First-principles data

Formula  Symmetry  System  observed  Functional  Result
tetragonal BaGd2PtO5  P4/mbm, tetragonal  -  -  HSE06  computed minimum vertical gap between the valence and conduction bands 4.04 eV
monoclinic lead fluoride sulfate  C2/c, monoclinic  -  -  HSE06  computed minimum vertical gap between the valence and conduction bands 5.17 eV
orthorhombic Fe3VO6  Ima2, orthorhombic  -  -  r2SCAN+U  computed minimum vertical gap between the valence and conduction bands 0.62 eV
cubic Ti3TlN  Pm-3m, cubic  -  -  r²SCAN  atomic volume 14.9 Å³ per atom
tetragonal LaVO4  I41/amd  -  LaVO4 (monoclinic monazite, P21/c): band gap 3.4 eV (powder, 300 K, diffuse reflectance)  r2SCAN+D3  computed bandgap energy 3.45 eV
monoclinic PCl4  Cm, monoclinic  -  -  r2SCAN+D4  mass per unit volume 1.95 g/cm³; ΔE vs. competing phases 47 meV/atom
R8 elemental silicon  -  -  Si (phase not stated): band gap 1.12 eV (near room temperature)  HSE06  computed bandgap energy 0.25 eV
phenacite-type germanium(IV) nitride  -  -  -  DD-r2SCANH with spin-orbit coupling  computed bandgap energy 4.40 eV
Pb7Te6I2  P-1  -  -  GGA-PBEsol  total magnetic moment per atom 0.00 μ_B/atom
tetragonal Ra3Ba2Zr3O11  P4/mmm, tetragonal  -  -  HSE06  computed minimum vertical gap between the valence and conduction bands 4.66 eV
cubic Sc3GeO  Pm-3m, cubic  -  -  GGA-PBE  formation energy from the elements -1.50 eV/atom
tetragonal Hf3ZrTiZn4  I4mm, tetragonal  spin-paired calculation  -  r²SCAN  mass per unit volume 9.67 g/cm³; atomization energy per atom 4.16 eV/atom; DOS at EF 0.36 per eV per atom
triclinic CuMo2O7  P-1, triclinic  -  -  r²SCAN  atomic volume 12.2 Å³ per atom
Heusler Fe2MnAl  Fm-3m, cubic  -  saturation moment per atom 0.395 μB (magnetization)  GGA-PBE  maximum local moment m_max 2.19 μ_B; spontaneous magnetization 0.00 T; min(E_non-FM) − EFM -42 meV per magnetic atom
rhombohedral GdCoF6  R-3, rhombohedral  -  -  r²SCAN  formation energy from the elements -3.21 eV/atom
tetragonal tantalum orthoborate  I41/a, tetragonal  -  TaBO4 (behierite, I41/amd): density 7.86 g/cm³  GGA-PBE  mass per unit volume 8.51 g/cm³; ΔE vs. competing phases 214 meV/atom; atomization energy per atom 6.94 eV/atom